Relaxed structures from a DFT study of Pt on La's site in La2O3 (Ia-3)

They can include metastable forms and reference structures, such as a clean host or a free molecule. Learned potentials proposed many of the starting structures, and made any amorphous part.

A periodic cell (La63O96Pt, charge -2, atomic moments summing to 1 μB), relaxed in r2SCAN:
160
Lattice="-11.3787 -11.3787 0 -11.3787 0 -11.3787 0 -11.3787 -11.3787" pbc="T T T"
O -12.943 -12.833 -21.597
O -15.899 -15.471 -21.299
O -18.54 -18.181 -21.161
La -14.555 -17.082 -19.92
La -13.868 -11.378 -19.913
Pt -9.718 -11.376 -19.915
La -17.057 -14.22 -19.585
La -11.392 -8.489 -19.612
O -18.528 -15.893 -18.657
O -15.605 -12.526 -18.66
O -15.845 -18.594 -18.554
O -12.594 -13.019 -18.513
O -9.91 -10.075 -18.515
O -17.996 -20.862 -18.295
O -21.162 -18.501 -18.224
O -15.492 -15.597 -18.233
O -12.945 -9.922 -18.227
La -14.235 -19.581 -17.081
La -22.741 -17.06 -17.063
La -17.067 -17.09 -17.097
La -19.896 -14.547 -17.064
La -14.24 -13.908 -17.061
La -8.461 -8.837 -17.054
La -11.379 -11.423 -17.048
O -15.432 -21.27 -15.858
O -18.645 -18.508 -15.877
O -12.969 -15.613 -15.904
O -9.815 -12.858 -15.889
O -15.48 -9.911 -15.925
O -12.552 -18.652 -15.608
O -18.207 -15.481 -15.619
O -15.919 -12.953 -15.614
O -10.23 -9.826 -15.581
O -12.525 -7.271 -15.602
O -15.606 -18.211 -15.497
O -21.281 -15.899 -15.479
O -9.93 -15.922 -15.465
O -12.836 -12.549 -15.484
O -7.151 -10.208 -15.424
La -17.051 -19.914 -14.548
La -11.379 -14.237 -14.545
La -19.569 -17.066 -14.224
La -13.902 -17.066 -14.222
La -14.548 -11.377 -14.216
La -8.858 -11.383 -14.232
La -3.17 -11.38 -14.227
La -13.883 -5.687 -14.223
La -11.381 -19.897 -13.904
La -17.049 -14.219 -13.898
La -5.678 -14.219 -13.912
La -11.367 -8.545 -13.897
O -12.838 -21.584 -12.962
O -9.931 -18.215 -12.981
O -18.529 -12.547 -13.025
O -7.143 -12.546 -12.96
O -12.818 -10.228 -12.967
O -9.905 -6.854 -12.968
O -15.605 -15.924 -12.948
O -21.608 -12.928 -12.867
O -15.855 -9.798 -12.87
O -12.547 -15.482 -12.837
O -10.214 -12.979 -12.835
O -4.543 -9.803 -12.832
O -6.83 -7.273 -12.828
O -12.525 -4.104 -12.842
O -18.644 -15.625 -12.571
O -15.431 -12.865 -12.585
O -12.97 -18.522 -12.543
O -7.264 -15.596 -12.533
O -4.101 -12.845 -12.519
O -9.778 -9.923 -12.533
O -12.957 -7.155 -12.543
La -11.378 -22.708 -11.399
La -8.515 -19.595 -11.37
La -11.374 -17.061 -11.386
La -14.231 -14.555 -11.364
La -19.842 -13.919 -11.394
La -8.521 -13.897 -11.383
La -11.367 -11.382 -11.382
La -5.684 -11.385 -11.378
La -14.228 -8.875 -11.377
La -2.865 -8.847 -11.385
La -8.522 -8.207 -11.387
La -17.063 -5.697 -11.376
La -11.368 -5.696 -11.382
La -14.212 -3.169 -11.38
La -17.086 -11.415 -11.324
La -5.69 -5.665 -11.347
O -18.393 -9.708 -10.546
O -9.79 -15.594 -10.228
O -12.942 -12.85 -10.223
O -7.273 -9.921 -10.22
O -15.471 -7.151 -10.24
O -4.118 -7.161 -10.211
O -9.785 -4.257 -10.224
O -17.999 -13.275 -10.15
O -10.243 -18.62 -9.907
O -15.843 -15.543 -9.891
O -6.845 -12.965 -9.912
O -12.51 -9.792 -9.924
O -1.218 -9.736 -9.934
O -10.215 -7.292 -9.925
O -9.909 -1.301 -9.933
O -12.82 -15.915 -9.782
O -9.904 -12.536 -9.792
O -15.557 -10.246 -9.781
O -4.23 -10.232 -9.786
O -7.152 -6.865 -9.791
O -12.831 -4.533 -9.804
La -11.369 -14.225 -8.864
La -17.107 -8.591 -8.883
La -5.683 -8.54 -8.862
La -11.388 -2.887 -8.835
La -8.86 -17.059 -8.538
La -13.87 -11.38 -8.536
La -8.199 -11.381 -8.535
La -8.862 -5.7 -8.533
La -3.178 -5.678 -8.522
La -11.372 -8.537 -8.205
La -5.729 -2.79 -8.182
O -15.555 -12.514 -7.286
O -9.907 -10.227 -7.279
O -12.82 -6.844 -7.285
O -1.452 -6.842 -7.261
O -7.163 -4.577 -7.285
O -6.847 -9.794 -7.158
O -10.242 -4.141 -7.161
O -10.21 -15.467 -7.145
O -12.51 -12.968 -7.146
O -4.523 -7.29 -7.146
O -7.267 -12.837 -6.851
O -12.946 -9.909 -6.847
O -9.791 -7.166 -6.842
O -4.093 -4.232 -6.825
O -7.013 -1.671 -6.52
La -14.227 -13.884 -5.69
La -11.372 -11.377 -5.688
La -5.679 -11.369 -5.691
La -17.083 -11.344 -5.742
La -8.526 -8.864 -5.687
La -2.835 -8.206 -5.685
La -11.373 -5.7 -5.68
La -5.689 -5.685 -5.691
La -8.515 -3.163 -5.697
O -9.78 -12.835 -4.539
O -7.27 -7.163 -4.535
O -1.575 -4.222 -4.525
O -10.219 -9.779 -4.237
O -6.838 -4.144 -4.202
O -4.475 -1.582 -4.198
O -12.819 -12.528 -4.101
O -7.145 -10.211 -4.112
O -4.214 -6.856 -4.097
La -11.367 -14.209 -3.17
La -5.682 -8.538 -3.155
La -8.859 -11.373 -2.841
La -8.196 -5.69 -2.844
O -4.211 -4.522 -1.59
O -6.838 -7.235 -1.486
O -9.815 -9.898 -1.182

A periodic cell (La63O96Pt, atomic moments summing to 0.9 μB), relaxed in r2SCAN:
160
Lattice="-11.3787 -11.3787 0 -11.3787 0 -11.3787 0 -11.3787 -11.3787" pbc="T T T"
O -12.864 -12.823 -21.59
O -15.881 -15.488 -21.3
O -18.534 -18.271 -21.197
Pt -19.938 -22.032 -20.121
La -14.54 -17.071 -19.921
La -13.89 -11.38 -19.926
La -17.061 -14.233 -19.594
La -11.363 -8.572 -19.612
O -18.581 -21.101 -18.81
O -18.526 -15.923 -18.672
O -15.593 -12.553 -18.67
O -9.867 -10.433 -18.646
O -15.948 -18.716 -18.546
O -12.543 -12.993 -18.542
O -21.198 -18.573 -18.243
O -15.479 -15.636 -18.237
O -12.926 -9.946 -18.241
La -14.224 -19.591 -17.073
La -17.077 -17.081 -17.081
La -11.386 -17.063 -17.075
La -19.906 -14.562 -17.075
La -14.23 -13.914 -17.075
La -17.058 -11.386 -17.081
La -11.378 -11.446 -17.053
La -8.57 -8.863 -17.057
O -15.49 -21.278 -15.926
O -18.668 -18.543 -15.934
O -12.973 -15.611 -15.91
O -9.802 -12.867 -15.88
O -15.472 -9.931 -15.918
O -12.552 -18.644 -15.616
O -18.215 -15.493 -15.62
O -15.904 -12.978 -15.617
O -7.162 -10.205 -15.558
O -10.245 -9.81 -15.627
O -12.525 -7.268 -15.6
O -15.619 -18.227 -15.496
O -9.928 -15.953 -15.454
O -21.293 -15.904 -15.489
O -12.836 -12.56 -15.496
La -17.078 -19.917 -14.573
La -11.374 -14.248 -14.543
La -3.179 -11.363 -14.251
La -19.58 -17.057 -14.226
La -13.913 -17.064 -14.224
La -14.544 -11.386 -14.226
La -8.849 -11.387 -14.242
La -13.882 -5.687 -14.217
La -11.379 -19.891 -13.923
La -17.069 -14.219 -13.9
La -5.673 -14.219 -13.916
La -11.367 -8.525 -13.891
O -12.835 -21.563 -12.983
O -15.626 -15.909 -12.959
O -18.509 -12.501 -12.994
O -7.139 -12.539 -12.986
O -12.827 -10.21 -12.976
O -9.912 -6.825 -12.953
O -9.903 -18.245 -12.933
O -4.545 -9.796 -12.861
O -12.55 -15.487 -12.838
O -10.201 -12.969 -12.848
O -21.589 -12.926 -12.802
O -15.89 -9.815 -12.835
O -6.851 -7.262 -12.849
O -12.53 -4.087 -12.824
O -12.969 -18.52 -12.553
O -18.696 -15.571 -12.556
O -15.45 -12.853 -12.561
O -9.776 -9.914 -12.561
O -7.248 -15.611 -12.539
O -4.076 -12.837 -12.538
O -12.936 -7.131 -12.516
La -11.351 -22.669 -11.4
La -8.573 -19.601 -11.374
La -11.383 -17.066 -11.383
La -14.23 -14.568 -11.357
La -8.514 -13.905 -11.387
La -19.816 -13.819 -11.355
La -11.363 -11.386 -11.391
La -5.682 -11.384 -11.391
La -14.21 -8.868 -11.387
La -2.864 -8.848 -11.399
La -8.529 -8.196 -11.383
La -5.71 -5.653 -11.353
La -11.353 -5.647 -11.374
La -14.2 -3.149 -11.372
La -17.016 -11.469 -11.332
O -9.769 -15.616 -10.223
O -17.913 -13.296 -10.165
O -12.947 -12.845 -10.223
O -18.69 -10.088 -10.189
O -7.27 -9.919 -10.235
O -15.483 -7.154 -10.223
O -4.131 -7.168 -10.234
O -9.776 -4.103 -10.189
O -10.238 -18.644 -9.919
O -15.833 -15.569 -9.888
O -6.832 -12.973 -9.925
O -12.514 -9.789 -9.932
O -1.193 -9.758 -9.923
O -10.222 -7.236 -9.927
O -12.812 -15.913 -9.783
O -9.898 -12.543 -9.811
O -15.587 -10.203 -9.786
O -4.225 -10.235 -9.805
O -7.165 -6.852 -9.795
O -12.798 -4.472 -9.735
O -9.698 -0.587 -9.739
La -11.358 -14.227 -8.869
La -17.067 -8.54 -8.892
La -5.688 -8.539 -8.871
La -11.335 -2.801 -8.844
La -8.86 -17.089 -8.538
La -13.864 -11.374 -8.537
La -8.195 -11.383 -8.546
La -8.865 -5.674 -8.529
La -3.16 -5.713 -8.533
La -11.37 -8.528 -8.214
La -5.707 -2.837 -8.179
O -15.562 -12.517 -7.3
O -9.907 -10.22 -7.293
O -12.852 -6.853 -7.286
O -1.429 -6.9 -7.285
O -7.16 -4.599 -7.267
O -10.204 -15.507 -7.16
O -12.513 -12.967 -7.152
O -6.842 -9.807 -7.165
O -10.25 -4.094 -7.163
O -4.51 -7.309 -7.146
O -7.265 -12.855 -6.861
O -9.798 -7.147 -6.854
O -12.94 -9.909 -6.847
O -4.075 -4.246 -6.831
O -7.008 -1.706 -6.521
La -17.093 -11.415 -5.769
La -14.216 -13.888 -5.693
La -11.364 -11.377 -5.692
La -8.523 -8.861 -5.705
La -2.823 -8.226 -5.689
La -5.672 -5.707 -5.685
La -0.004 -5.691 -5.697
La -8.507 -3.195 -5.667
O -9.782 -12.849 -4.528
O -7.261 -7.177 -4.521
O -1.571 -4.219 -4.517
O -10.211 -9.782 -4.249
O -6.828 -4.166 -4.188
O -4.523 -1.544 -4.245
O -12.827 -12.53 -4.101
O -7.143 -10.227 -4.132
O -4.204 -6.875 -4.088
La -11.364 -14.205 -3.159
La -5.68 -8.558 -3.169
La -8.849 -11.368 -2.861
La -8.19 -5.715 -2.838
O -4.206 -4.518 -1.577
O -6.849 -7.31 -1.442
O -9.783 -9.88 -1.213
La -5.679 -5.692 -0.014

A periodic cell (La63O96Pt, charge +2, atomic moments summing to 0.9 μB), relaxed in r2SCAN:
160
Lattice="-11.3787 -11.3787 0 -11.3787 0 -11.3787 0 -11.3787 -11.3787" pbc="T T T"
La -22.684 -22.679 -22.713
O -12.838 -12.818 -21.583
O -15.883 -15.493 -21.296
O -18.538 -18.277 -21.176
La -14.547 -17.073 -19.917
La -13.859 -11.377 -19.914
La -17.054 -14.226 -19.587
La -11.318 -8.549 -19.617
O -9.604 -10.386 -18.887
O -18.259 -21.502 -18.746
O -18.525 -15.912 -18.659
O -15.575 -12.543 -18.655
O -15.998 -18.738 -18.536
O -12.517 -12.988 -18.534
O -21.141 -18.596 -18.253
O -15.476 -15.635 -18.225
O -12.837 -9.939 -18.243
La -14.239 -19.604 -17.075
La -22.732 -17.088 -17.071
La -17.077 -17.071 -17.064
La -11.402 -17.091 -17.06
La -19.906 -14.553 -17.07
La -14.217 -13.905 -17.066
La -11.305 -11.459 -17.114
La -17.05 -11.376 -17.078
La -8.482 -8.929 -17.127
O -15.532 -21.344 -15.962
O -18.663 -18.572 -15.943
O -12.966 -15.607 -15.896
O -9.78 -12.866 -15.879
O -15.453 -9.915 -15.913
O -10.179 -9.792 -15.719
O -12.566 -18.669 -15.607
O -18.224 -15.491 -15.598
O -15.887 -12.96 -15.588
O -7.141 -10.235 -15.554
O -12.534 -7.278 -15.619
O -15.617 -18.252 -15.483
O -21.287 -15.914 -15.486
O -9.912 -15.908 -15.5
O -12.799 -12.507 -15.527
La -17.075 -19.918 -14.558
La -11.385 -14.225 -14.54
La -19.582 -17.068 -14.227
La -13.913 -17.065 -14.222
La -14.535 -11.366 -14.233
La -8.853 -11.385 -14.226
La -3.156 -11.391 -14.211
La -13.884 -5.688 -14.226
La -11.386 -19.907 -13.907
La -17.074 -14.215 -13.89
La -5.684 -14.231 -13.88
La -11.358 -8.527 -13.923
O -15.618 -15.883 -12.962
O -7.144 -12.527 -12.971
O -12.835 -10.2 -12.979
O -9.911 -6.841 -12.964
O -12.801 -21.624 -12.92
O -9.911 -18.23 -12.946
O -18.521 -12.521 -12.895
O -4.509 -9.797 -12.861
O -6.847 -7.263 -12.853
O -12.561 -15.464 -12.838
O -10.213 -12.952 -12.842
O -15.921 -9.784 -12.833
O -12.53 -4.102 -12.831
O -21.559 -12.967 -12.731
O -9.788 -9.908 -12.575
O -12.968 -18.528 -12.55
O -18.666 -15.561 -12.508
O -7.26 -15.613 -12.537
O -15.532 -12.792 -12.485
O -4.077 -12.841 -12.533
O -12.939 -7.15 -12.54
La -8.588 -19.57 -11.372
La -11.401 -17.048 -11.386
La -14.235 -14.53 -11.372
La -8.53 -13.894 -11.377
La -11.376 -11.369 -11.382
La -5.679 -11.379 -11.374
La -17.05 -11.347 -11.391
La -2.843 -8.852 -11.379
La -14.211 -8.85 -11.379
La -8.532 -8.204 -11.384
La -17.059 -5.702 -11.38
La -11.362 -5.674 -11.377
La -5.706 -5.683 -11.384
La -14.187 -3.162 -11.365
La -19.866 -13.83 -11.319
O -9.799 -15.603 -10.221
O -12.97 -12.826 -10.22
O -7.264 -9.914 -10.226
O -15.503 -7.172 -10.199
O -4.105 -7.123 -10.225
O -9.769 -4.163 -10.199
O -19.114 -10.042 -9.975
O -10.246 -18.627 -9.929
O -15.996 -15.399 -9.911
O -6.837 -12.966 -9.918
O -12.559 -9.8 -9.909
O -1.139 -9.769 -9.915
O -10.216 -7.263 -9.916
O -12.873 -15.884 -9.803
O -9.914 -12.534 -9.8
O -15.655 -10.198 -9.805
O -4.201 -10.218 -9.794
O -7.153 -6.847 -9.792
O -12.812 -4.505 -9.753
O -18.261 -12.637 -9.701
O -9.607 -0.992 -9.562
La -11.38 -14.218 -8.868
La -17.091 -8.548 -8.855
La -5.679 -8.534 -8.865
La -11.319 -2.829 -8.832
La -8.858 -17.06 -8.541
Pt -19.526 -11.38 -8.534
La -13.911 -11.38 -8.533
La -8.195 -11.381 -8.535
La -8.863 -5.699 -8.534
La -3.171 -5.688 -8.531
La -11.384 -8.544 -8.203
La -5.717 -2.837 -8.216
O -15.655 -12.566 -7.264
O -9.915 -10.226 -7.272
O -12.872 -6.874 -7.265
O -1.43 -6.872 -7.318
O -7.163 -4.485 -7.272
O -10.211 -15.5 -7.157
O -12.557 -12.96 -7.16
O -6.84 -9.791 -7.153
O -4.508 -7.267 -7.156
O -10.25 -4.136 -7.142
O -7.738 -1.341 -7.095
O -9.801 -7.158 -6.852
O -4.126 -4.21 -6.87
O -7.256 -12.845 -6.846
O -12.972 -9.931 -6.847
La -14.209 -13.91 -5.689
La -11.377 -11.387 -5.688
La -8.533 -8.865 -5.692
La -2.81 -8.216 -5.711
La -5.683 -5.681 -5.69
La -8.593 -3.193 -5.7
La -5.67 -0.036 -5.676
O -9.786 -12.849 -4.497
O -7.265 -7.143 -4.531
O -1.555 -4.23 -4.534
O -10.216 -9.805 -4.227
O -6.861 -4.074 -4.244
O -4.539 -1.596 -4.235
O -12.834 -12.554 -4.091
O -7.143 -10.231 -4.103
O -4.21 -6.847 -4.125
La -5.685 -8.526 -3.19
La -11.358 -14.228 -3.149
La -8.853 -11.371 -2.846
La -8.195 -5.69 -2.842
O -4.21 -4.533 -1.567
O -6.859 -7.307 -1.447
O -9.782 -9.893 -1.192

A periodic cell (La63O96Pt, charge +4, atomic moments summing to 2.7 μB), relaxed in r2SCAN:
160
Lattice="-11.3787 -11.3787 0 -11.3787 0 -11.3787 0 -11.3787 -11.3787" pbc="T T T"
O -12.83 -12.823 -21.57
O -15.879 -15.503 -21.288
O -18.536 -18.315 -21.174
La -14.539 -17.064 -19.906
La -13.868 -11.376 -19.909
La -17.06 -14.224 -19.588
La -11.351 -8.512 -19.63
O -9.596 -10.421 -18.925
O -18.291 -21.601 -18.812
O -18.526 -15.918 -18.655
O -15.574 -12.551 -18.653
O -16.007 -18.758 -18.528
O -12.516 -12.982 -18.523
O -21.141 -18.618 -18.259
O -15.478 -15.646 -18.215
O -12.827 -9.931 -18.247
La -14.225 -19.608 -17.065
La -22.729 -17.085 -17.06
La -17.081 -17.065 -17.061
La -11.41 -17.103 -17.054
La -19.909 -14.549 -17.07
La -14.222 -13.915 -17.067
La -11.339 -11.46 -17.085
La -8.484 -8.911 -17.105
O -15.522 -21.356 -15.948
O -18.69 -18.589 -15.946
O -12.965 -15.609 -15.885
O -9.766 -12.86 -15.891
O -15.447 -9.911 -15.912
O -10.157 -9.774 -15.729
O -12.57 -18.675 -15.596
O -18.226 -15.498 -15.591
O -15.875 -12.96 -15.584
O -7.128 -10.233 -15.574
O -12.533 -7.277 -15.616
O -15.631 -18.261 -15.477
O -21.288 -15.918 -15.482
O -9.911 -15.91 -15.491
O -12.789 -12.504 -15.523
La -17.072 -19.916 -14.533
La -11.386 -14.228 -14.528
La -14.515 -11.352 -14.255
La -19.595 -17.065 -14.22
La -13.923 -17.065 -14.217
La -8.843 -11.387 -14.213
La -3.141 -11.4 -14.185
La -13.879 -5.687 -14.221
La -11.387 -19.901 -13.909
La -17.07 -14.214 -13.906
La -5.681 -14.235 -13.865
La -11.354 -8.521 -13.918
O -15.631 -15.87 -12.959
O -7.135 -12.523 -12.972
O -12.831 -10.192 -12.977
O -9.912 -6.834 -12.959
O -12.793 -21.625 -12.917
O -9.91 -18.223 -12.947
O -18.508 -12.52 -12.865
O -4.5 -9.793 -12.857
O -12.565 -15.455 -12.839
O -10.208 -12.948 -12.848
O -15.913 -9.786 -12.828
O -6.849 -7.252 -12.848
O -12.533 -4.097 -12.824
O -21.539 -12.98 -12.71
O -12.967 -18.524 -12.55
O -9.782 -9.906 -12.578
O -7.253 -15.614 -12.531
O -18.688 -15.54 -12.491
O -15.519 -12.779 -12.492
O -4.072 -12.842 -12.527
O -12.931 -7.144 -12.529
La -11.346 -22.673 -11.357
La -8.614 -19.521 -11.404
La -11.41 -17.032 -11.383
La -14.222 -14.526 -11.37
La -8.529 -13.891 -11.372
La -11.366 -11.371 -11.379
La -5.679 -11.375 -11.361
La -16.985 -11.346 -11.444
La -14.18 -8.84 -11.38
La -2.85 -8.84 -11.372
La -8.535 -8.204 -11.373
La -17.054 -5.689 -11.379
La -11.356 -5.669 -11.379
La -5.706 -5.689 -11.375
La -14.192 -3.162 -11.361
La -19.866 -13.842 -11.332
O -9.797 -15.598 -10.217
O -12.968 -12.823 -10.217
O -7.262 -9.909 -10.221
O -15.509 -7.183 -10.176
O -4.103 -7.109 -10.222
O -9.766 -4.137 -10.182
O -10.255 -18.608 -9.937
O -16.006 -15.375 -9.907
O -6.837 -12.964 -9.916
O -19.274 -10.068 -9.905
O -12.557 -9.798 -9.907
O -1.14 -9.77 -9.916
O -10.214 -7.249 -9.909
O -12.876 -15.877 -9.805
O -9.912 -12.534 -9.799
O -15.66 -10.198 -9.806
O -4.199 -10.206 -9.786
O -7.152 -6.837 -9.785
O -12.812 -4.508 -9.735
O -18.29 -12.531 -9.626
O -9.596 -0.955 -9.512
La -11.374 -14.213 -8.861
La -17.043 -8.514 -8.861
La -5.686 -8.534 -8.854
La -11.353 -2.862 -8.81
La -8.86 -17.052 -8.539
Pt -19.549 -11.377 -8.529
La -13.893 -11.379 -8.529
La -8.197 -11.379 -8.53
La -8.864 -5.704 -8.526
La -3.163 -5.691 -8.529
La -11.377 -8.544 -8.198
La -5.667 -2.863 -8.197
O -15.658 -12.56 -7.252
O -9.915 -10.224 -7.262
O -12.877 -6.879 -7.252
O -1.431 -6.866 -7.326
O -7.161 -4.441 -7.267
O -10.209 -15.508 -7.154
O -12.556 -12.958 -7.152
O -4.503 -7.256 -7.152
O -7.892 -1.308 -7.153
O -6.839 -9.791 -7.145
O -10.257 -4.15 -7.125
O -4.132 -4.195 -6.88
O -7.256 -12.847 -6.842
O -12.971 -9.932 -6.84
O -9.799 -7.158 -6.845
La -14.181 -13.913 -5.678
La -11.37 -11.383 -5.68
La -5.673 -11.377 -5.703
La -8.533 -8.866 -5.688
La -2.813 -8.212 -5.702
La -5.681 -5.691 -5.682
La -8.616 -3.235 -5.658
La -5.607 -0.034 -5.616
O -9.782 -12.848 -4.483
O -7.257 -7.141 -4.528
O -1.549 -4.23 -4.533
O -10.213 -9.806 -4.212
O -6.86 -4.078 -4.233
O -4.536 -1.591 -4.23
O -12.832 -12.56 -4.08
O -7.135 -10.232 -4.092
O -4.211 -6.837 -4.126
La -5.683 -8.522 -3.194
La -11.354 -14.231 -3.143
La -8.844 -11.365 -2.849
La -8.186 -5.688 -2.841
O -4.208 -4.54 -1.556
O -6.86 -7.298 -1.45
O -9.769 -9.895 -1.171

A periodic cell (La31O48Pt, charge +1), relaxed in r2SCAN with forces of up to 0.17 eV/Å left:
80
Lattice="0 0 -11.3787 0 11.3787 0 11.3787 0 0" pbc="T T T"
La 5.686 5.709 -11.367
La 5.751 11.279 -11.356
La 8.539 8.22 -11.348
O 7.251 4.21 -10.219
O 1.609 7.252 -10.19
O 9.909 9.937 -10.217
O 4.007 1.296 -10.085
O 4.809 9.508 -10.145
O 10.209 1.625 -9.937
O 1.132 4.151 -9.936
O 6.922 7.197 -9.906
O 7.151 1.165 -9.793
O 4.213 4.461 -9.808
O 9.965 6.891 -9.735
O 1.679 10.689 -9.6
La 5.718 2.855 -8.874
La 0.03 8.54 -8.833
Pt 2.849 0.587 -8.743
La 2.511 5.688 -8.528
La 8.216 5.69 -8.534
La 8.896 11.375 -8.543
La 11.354 2.868 -8.242
La 5.669 8.534 -8.186
O 1.555 0.977 -7.354
O 4.193 1.544 -7.441
O 9.921 4.492 -7.293
O 4.213 6.769 -7.278
O 7.196 10.225 -7.312
O 6.818 4.007 -7.152
O 1.144 7.254 -7.155
O 10.235 9.771 -7.157
O 9.865 1.448 -6.867
O 1.555 4.179 -6.871
O 7.298 7.109 -6.838
O 4.37 9.653 -6.535
La 5.665 11.324 -5.768
La 2.833 2.524 -5.681
La 8.551 3.145 -5.679
La 5.695 5.67 -5.691
La 11.365 5.699 -5.688
La 2.864 8.184 -5.663
La 8.529 8.845 -5.708
La 0.004 11.306 -5.679
O 7.287 1.46 -4.546
O 4.098 4.188 -4.549
O 9.796 7.161 -4.509
O 1.58 9.896 -4.488
O 1.153 1.588 -4.285
O 4.221 1.17 -4.193
O 10.214 4.114 -4.224
O 4.551 7.21 -4.199
O 6.873 9.81 -4.242
O 7.155 4.507 -4.096
O 1.443 6.812 -4.068
O 9.949 10.226 -4.126
La 5.693 2.817 -3.185
La 0.015 8.525 -3.14
La 8.204 0.01 -2.877
La 3.187 5.678 -2.852
La 2.543 11.375 -2.864
La 8.844 5.701 -2.84
La 5.697 8.534 -2.554
La 11.373 2.869 -2.545
O 9.947 1.179 -1.597
O 1.466 4.529 -1.556
O 7.142 6.871 -1.568
O 4.254 10.245 -1.619
O 6.851 1.56 -1.468
O 4.515 4.085 -1.454
O 10.198 7.295 -1.437
O 1.181 9.825 -1.394
O 1.618 1.49 -1.204
O 9.801 4.251 -1.153
O 4.085 7.167 -1.171
O 7.305 9.931 -1.153
La 0.014 0.083 -0.032
La 8.518 2.529 -0.02
La 2.79 3.216 -0.027
La 0.001 5.735 -0.011
La 2.954 8.873 0.001

A periodic cell (La31O48Pt, atomic moments summing to 0.9 μB), relaxed in r2SCAN with forces of up to 0.17 eV/Å left:
80
Lattice="0 0 -11.3787 0 11.3787 0 11.3787 0 0" pbc="T T T"
La 5.642 5.72 -11.366
La 8.517 8.224 -11.357
La 5.715 0.03 -11.328
La 0.026 0.071 -11.346
La 2.865 8.958 -11.278
O 4.52 1.84 -10.79
O 7.221 4.224 -10.205
O 1.573 7.231 -10.2
O 9.856 9.928 -10.213
O 10.21 1.609 -9.924
O 1.09 4.147 -9.912
O 6.774 7.346 -9.91
O 7.197 1.159 -9.757
O 4.176 4.557 -9.769
O 9.882 6.851 -9.763
O 4.234 10.217 -9.568
O 1.508 10.375 -9.577
La 5.622 2.789 -8.955
La 11.374 8.522 -8.817
La 2.473 5.681 -8.525
La 8.148 5.685 -8.527
Pt 2.898 11.37 -8.527
La 8.885 11.373 -8.526
La 11.374 2.838 -8.24
La 5.62 8.57 -8.103
O 1.507 0.988 -7.478
O 4.232 1.152 -7.489
O 9.881 4.51 -7.299
O 4.177 6.802 -7.282
O 7.196 10.2 -7.3
O 6.769 4.02 -7.15
O 1.088 7.216 -7.141
O 10.208 9.752 -7.13
O 1.57 4.129 -6.854
O 9.856 1.436 -6.837
O 7.216 7.138 -6.849
O 4.509 9.529 -6.282
La 2.871 2.402 -5.779
La 8.513 3.144 -5.704
La 5.642 5.642 -5.687
La 11.353 5.645 -5.675
La 8.519 8.826 -5.668
La 0.029 11.291 -5.709
La 5.718 11.33 -5.728
La 2.827 8.159 -5.646
O 4.06 4.13 -4.591
O 7.287 1.463 -4.51
O 9.789 7.133 -4.508
O 1.584 9.895 -4.464
O 1.195 1.575 -4.322
O 4.23 1.139 -4.164
O 10.177 4.078 -4.227
O 4.511 7.17 -4.161
O 6.905 9.809 -4.199
O 7.119 4.496 -4.101
O 1.414 6.822 -4.072
O 9.955 10.201 -4.123
La 5.67 2.821 -3.146
La 11.377 8.52 -3.128
La 3.163 5.683 -2.84
La 8.82 5.683 -2.842
La 2.549 11.37 -2.84
La 8.229 11.37 -2.835
La 0 2.845 -2.546
La 5.672 8.544 -2.525
O 9.958 1.162 -1.559
O 1.42 4.538 -1.606
O 7.121 6.865 -1.574
O 6.912 1.558 -1.48
O 4.509 4.199 -1.516
O 4.226 10.22 -1.511
O 10.178 7.281 -1.45
O 1.195 9.787 -1.354
O 1.586 1.467 -1.213
O 9.788 4.232 -1.171
O 7.287 9.902 -1.166
O 4.063 7.234 -1.083
La 8.525 2.532 -0.009
La 2.826 3.203 -0.03
La 11.36 5.717 -0.005

A periodic cell (La31O48Pt, charge +4, net moment 3 μB), relaxed in HSE06:
80
Lattice="0 0 -11.3787 0 11.3787 0 11.3787 0 0" pbc="T T T"
La 8.564 8.228 -11.363
La 2.877 8.922 -11.345
O 7.248 4.239 -10.191
O 1.597 7.252 -10.183
O 9.921 9.949 -10.195
O 3.466 1.281 -9.877
O 10.208 1.603 -9.926
O 1.131 4.181 -9.94
O 6.782 7.36 -9.904
O 7.117 1.199 -9.817
O 4.219 4.443 -9.801
O 9.905 6.897 -9.76
O 4.446 10.245 -9.61
O 1.788 10.448 -9.508
La 5.737 2.888 -8.868
La 0.015 8.517 -8.815
Pt 3.201 0.001 -8.538
La 8.896 0 -8.536
La 2.512 5.69 -8.536
La 8.224 5.689 -8.536
La 0.016 2.861 -8.259
La 5.738 8.49 -8.205
O 1.788 0.939 -7.572
O 4.447 1.13 -7.462
O 9.904 4.482 -7.311
O 4.218 6.937 -7.271
O 7.117 10.18 -7.256
O 6.782 4.019 -7.169
O 3.452 10.098 -7.2
O 1.13 7.199 -7.133
O 10.208 9.776 -7.148
O 9.922 1.43 -6.878
O 1.596 4.128 -6.89
O 7.248 7.139 -6.881
La 2.877 2.457 -5.729
La 8.563 3.149 -5.709
La 11.366 5.636 -5.68
La 5.676 5.684 -5.684
La 2.749 8.13 -5.656
La 8.562 8.823 -5.683
La 0.031 11.281 -5.695
La 5.811 11.361 -5.625
O 7.275 1.408 -4.58
O 4.084 4.17 -4.579
O 9.818 7.14 -4.515
O 1.616 9.888 -4.474
O 1.223 1.584 -4.345
O 4.262 1.135 -4.2
O 10.19 4.079 -4.24
O 4.512 7.27 -4.222
O 6.862 9.802 -4.22
O 7.137 4.504 -4.134
O 1.468 6.836 -4.125
O 9.966 10.224 -4.13
La 5.684 2.858 -3.192
La 0.007 8.515 -3.138
La 2.547 0 -2.847
La 8.263 0 -2.846
La 3.182 5.689 -2.846
La 8.845 5.689 -2.846
La 0.007 2.864 -2.557
La 5.682 8.521 -2.501
O 9.965 1.155 -1.564
O 1.468 4.542 -1.567
O 7.137 6.876 -1.56
O 6.86 1.577 -1.473
O 4.512 4.109 -1.471
O 10.19 7.301 -1.454
O 4.262 10.244 -1.494
O 1.223 9.795 -1.351
O 1.615 1.492 -1.22
O 9.82 4.238 -1.178
O 4.084 7.208 -1.115
O 7.275 9.971 -1.113
La 5.809 0.018 -0.068
La 0.032 0.097 0.001
La 8.561 2.557 -0.011
La 2.751 3.247 -0.036
La 5.676 5.695 -0.01
La 11.365 5.744 -0.014
